Ag5InSb (P4/mmm) by DFT (r2SCAN) => heat of formation 0.05 eV atom⁻¹
HfPd (Pmma) by vdW-DF-cx => heat of formation -0.64 eV atom⁻¹; vs lab value: HfPd (Cmcm): formation enthalpy -134.8 kJ/mol (high-temperature mixing calorimetry at 1400 K)
HfCuIn (P63mc) by optB88-vdW => heat of formation -0.11 eV atom⁻¹
TaFeRh2 (P4/mmm) by DFT (LDA) (remark: doubtful: it includes the strain energy of another functional's geometry) => heat of formation -0.43 eV atom⁻¹
LuZrF6 (Fm-3m) by hybrid DFT (HSE06) => heat of formation -3.77 eV atom⁻¹
TiPtCu (P4/nmm) by vdW-DF2 => heat of formation -0.59 eV atom⁻¹
HgZnSn2Sb4 (I-4) by mBEEF (remark: doubtful: it includes the strain energy of another functional's geometry) => heat of formation -0.06 eV atom⁻¹
Pd3AgAu2O6 (P2/m) by DFT (r2SCAN) => heat of formation -0.34 eV atom⁻¹
Mg2AuRh (P4/mmm) by DFT (r2SCAN) => heat of formation -0.58 eV atom⁻¹
MgIr3 (Imm2) by PET-OMat-S (machine-learned potential) => heat of formation -0.25 eV atom⁻¹
As2Te5 (Fdd2) by DFT (LDA) => heat of formation 0.19 eV atom⁻¹
V2MoRu (P4/mmm) by hybrid DFT (HSE06) => heat of formation -0.39 eV atom⁻¹
Mg4CuAg (P4/mmm) by DFT-PBEsol => heat of formation -0.10 eV atom⁻¹
CaMgYZn (P4mm) by PET-OMat-S (machine-learned potential) (remark: doubtful: it relaxed to a cell whose proportions differ from the given one's by over 8%) => heat of formation -0.20 eV atom⁻¹
Cs2TaOCl5 (I4mm) by DFT-PBEsol => heat of formation -1.97 eV atom⁻¹
Ba2Sr2AsSbBr2 (P2/m) by hybrid DFT (HSE06) => heat of formation -1.72 eV atom⁻¹
Nb2RhSi2 (P4/mbm) by DFT-PBEsol => heat of formation -0.75 eV atom⁻¹
Ca4GeAs (P4/mmm) by hybrid DFT (HSE06) (remark: doubtful: it includes the strain energy of another functional's geometry) => heat of formation -0.83 eV atom⁻¹
Ba3O2Te (P-3m1) by rSCAN (remark: doubtful: it includes the strain energy of another functional's geometry) => heat of formation -2.29 eV atom⁻¹
SrY3Zn2 (P4/mmm) by DFT (r2SCAN) => heat of formation -0.18 eV atom⁻¹
LaYO2 (R-3m) by DFT-PBEsol => heat of formation -2.90 eV atom⁻¹
CdRhNiHg (F-43m) by MACE-MPA-0 (machine-learned potential) => heat of formation 0.09 eV atom⁻¹
SrAs3 (C2/m) by RPA@r2SCAN => heat of formation -0.67 eV atom⁻¹
Ba2BO3Cl (P-3m1) by DFT (r2SCAN) => heat of formation -3.05 eV atom⁻¹